According to Stillinger-Weber (force field), trigonal Zn$_3$S$_2$Se in P3m1 (+4.5% (0001) biaxial strain) has a total energy per atom referenced to zero strain of 34.41 meV/atom and a mean in-plane normal stress in the tension-positive convention of 5.894 GPa.

According to MEAM (force field), α′-CoFe (under 3 GPa) has an atomic volume of 11.5 Å³ per atom. In the lab, CoFe (Pm-3m) at ambient pressure shows a volume of 11.66 Å³/atom (diffraction).

At the PET-OMat-S (machine-learned potential) level, orthorhombic Co$_4$NiSi$_{10}$ in Immm shows a formation enthalpy of -0.44 eV/atom.

According to rev-vdW-DF2, InScAsCl in R3m (at 8 GPa) has a change in cell volume of -20.11 %.